## Cu3Hf2Ta2O12 (Pn-3)
r2SCAN+U results
bulk modulus: 227 GPa

## RbMgBO3 (P2_13, cubic)
a hybrid's calculation of manganese's light (HSE06 ΔSCF on r2SCAN+U's structure, scaled to measurement) results
energy of Mn²⁺'s emission: 2.01 eV